First-principles data

With PET-OMAD-S (machine-learned potential), we obtain for Rh3W (space group P6_3/mmc) a heat of formation of -0.31 eV atom⁻¹.
Calculations on Ga4Al3Zn (space group Cm) with DFT (PBE) yield a heat of formation of 0.06 eV atom⁻¹.
With PBE+D3(BJ), we obtain for the neutral Ga vacancy (next to 1 Ga and 3 S) in Ga3InSSe3 (space group P3m1) (32-atom supercell, +2% in-plane biaxial strain, (0001)-oriented in the ordered crystal's frame) (remark: doubtful) a total spin magnetic moment of the cell of 0.216 μ_B and a largest local spin magnetic moment μ_spin of 0.018 μ_B.
Measurements on BN (hexagonal (layered), P63/mmc) find a smallest direct gap of 6.42 eV (film, 300 K, photocurrent excitation spectroscopy). Calculations on a sheet of BN (space group P-6m2) (4 layers) with rVV10 yield a calculated Eg^dir of 4.448 eV.
Calculations on a slab model of the (001) surface of manganous oxide (MnO) (with a thickness of about 11 Å) with PW91 (remark: not the ground state) yield a magnetic moment of 2.40 μB/atom.
Calculations on monoclinic zirconium(IV) oxide with DFT (PBE) yield a shortest interatomic distance of 2.058 Å.
Calculations on the (110) As4OsRu surface (space group P2/m) (8.0 Å thick layer) with DFT (PBEsol) (remark: doubtful: it includes the strain energy of another functional's geometry) yield an E_surf of 1.52 J/m^2.
Calculations on a two-dimensional (2D) nanosheet of MoS2TaTe2 (space group Cm) (2L) with DFT-LDA yield a calculated Eg of 0.00 eV.
With SevenNet-l3i5 (machine-learned potential), we obtain for the (110) surface plane of rubidium silicofluoride (Rb2SiF6) (space group Fm-3m) (12.2 Å thick layer) an E_surf of 0.17 J/m^2.
With r2SCAN meta-GGA, we obtain for Cd substituting for Sb (5-fold site) in SrCu2Sb2 (space group P4/nmm) (25% Cd) a density of states N(E) averaged over approximately EF ± 0.4 eV of 0.391 states/eV per atom.
With DFT (PBE), we obtain for the (010) surface plane of copper diselenide (CuSe2) (space group Pnnm) (9.2 Å thick layer) a WF of 5.00 eV.
With rVV10, we obtain for a neutral S-on-Mo antisite in VMoSTe3 (space group P3m1) (24-atom cell, from the pure elements) a defect formation energy of 3.82 eV.
Calculations on Cs2AlGaS4 (space group C2) with rev-vdW-DF2 yield a mh* (harmonic average over directions) of 2.067 m₀.
Calculations on neutral antisite Se on the Ti sublattice in S3SeSnTi (space group P3m1) (24-atom cell, chemical potentials of the pure elements) with PBE+D3(BJ) yield a defect formation energy of 4.41 eV.
With DFT (PBE), we obtain for ClCuGaP (space group I2_12_12_1) a calculated maximum gap around the Fermi energy of 0.774 eV and a calculated energy gap between occupied and unoccupied states of 0.774 eV.
Calculations on a two-dimensional (2D) nanosheet of BiSbSe3 with DFT (PBE) yield a unit cell dimension a of 4.123 Å, a b lattice parameter of 7.145 Å, a mean nearest-neighbour (NN) spacing of 2.881 Å, a vertical distance between the top and bottom atoms of 6.973 Å and an average nearest-neighbor distance around Se (CN = 3) of 2.907 Å.
In experiments on PtSi (Pnma), the work function is 4.97 eV. With DFT-LDA, we obtain for the (010) MnP-type platinum monosilicide surface (3.6 Å thick layer) a WF of 5.17 eV.
With DFT (PBE), we obtain for the neutral Cu vacancy in CaCuO2 (space group P4/mmm) (32-atom cell, chemical potentials of the pure elements) (remark: doubtful: it includes the strain energy of another functional's geometry) a defect formation energy of 1.06 eV.
Calculations on the (11-20) Al4As3InP2 surface (space group R3m) (4.0 Å thick layer) with DFT (PBE) yield a valence band maximum below the vacuum level of 5.82 eV.
With WC, we obtain for Ge5Si3Sn2 (space group C2) a mh* (harmonic average over directions) of 0.083 m₀.
With DFT (PBEsol), we obtain for Se-site I in pyrite-type CdSe2 (space group Pa-3) (1 out of 16) a total spin magnetic moment of the cell of 0.999 μ_B and a largest local spin magnetic moment μ_spin of 0.351 μ_B.
Calculations on Ga-site Cd in Al2AsGaSr (space group P3m1) (1 out of 6) with DFT (PBEsol) (remark: doubtful: two programs disagree under PBEsol) yield an energy of substitution of 1.11 eV.
With r²SCAN+rVV10, we obtain for a sheet of SnSSe (space group P3m1) (1 layer) (remark: doubtful) an electron affinity of 5.40 eV.
With HSE06@PBE, we obtain for the (010) AgTeTl surface (space group Pnma) (4.9 Å thick layer) (remark: doubtful: the cells may differ in a second way, such as a distortion that only some of them made, so their differences needn't come from the stated change) a valence band maximum below the vacuum level of 4.17 eV.